Calculated properties

[GGA-PBEsol] Ca2AuN (R3m): volume = 19 Å³/atom; vs lab value: Ca2AuN (Cmcm): volume = 19.89 Å³/atom (diffraction)
[MS-PBEl] MgNbPt2 (Cmmm): volume = 16 Å³/atom